First-principles data

formula; symmetry; system; lab value; functional; remark; result
CdZnS2; Cm; -; -; PBE0@PBE; -; theoretical band gap 3.2 eV
PtCuAl3; P3m1; -; -; EAM (force field); doubtful: it relaxed to a cell whose proportions differ from the given one's by over 8%; lowest optical phonon at the zone centre (negative if imaginary) 64.45 cm⁻¹
Au3TaS2Te2; Cmm2; -; -; r2SCAN; -; volume 28 Å³/atom
Al5BN3P3; Cm; fixed Ga5BN3P3 cell; -; PBEsol; -; "mean distance to the nearest neighbour 1.963 Å; mean distance from the Al site to its first shell of neighbours 2.136 Å"
rock-salt InN; Fm-3m; -; InN (P63mc): Debye temperature 660 K (298 K); WC; -; "Poisson's ratio (Hill average) 0.244; longitudinal speed of sound in a polycrystal 6.136 km/s; transverse speed of sound in a polycrystal 3.572 km/s; elastic Debye temperature 503.9 K"
HfSSe; P3m1; under an applied pressure of 2 GPa; -; PBE+D3(BJ); -; lowest optical phonon at the zone centre (negative if imaginary) 113.2 cm⁻¹
Mo3Ir; Pm-3n; biaxial ε_∥ = +1.2%, (001) plane; -; MACE-MPA-0 (machine-learned potential); -; volume 15 Å³/atom
hexagonal-diamond Ge; -; under an applied pressure of 3 GPa; Ge (Fd-3m) at ambient pressure: volume 22.63 Å³/atom (diffraction); optB88-vdW; -; volume 23 Å³/atom
HfSiO4; F-43m; +2% (001) biaxial strain, out-of-plane dimension fixed; -; SevenNet-l3i5 (machine-learned potential); -; "energy relative to the unstrained cell 12.72 meV/atom; mean in-plane stress, positive in tension 4.210 GPa"
ZrTiCr2Fe2; Amm2; -; -; PET-OMat-S (machine-learned potential); -; formation energy -0.2 eV/atom
ZrNbHf2Si4; Pmmm; -; -; PBEsol; -; "density 8.116 g/cm³; mean distance to the nearest neighbour 2.668 Å; lattice constant a 3.778 Å; lattice constant b 4.652 Å; lattice constant c 7.606 Å; mean distance from the Hf site to its 12 nearest neighbours 2.894 Å"
Ag3VO4; C2/c; biaxial ε_∥ = +3%, (001) plane; -; PBE0; -; theoretical smallest direct gap 3.242 eV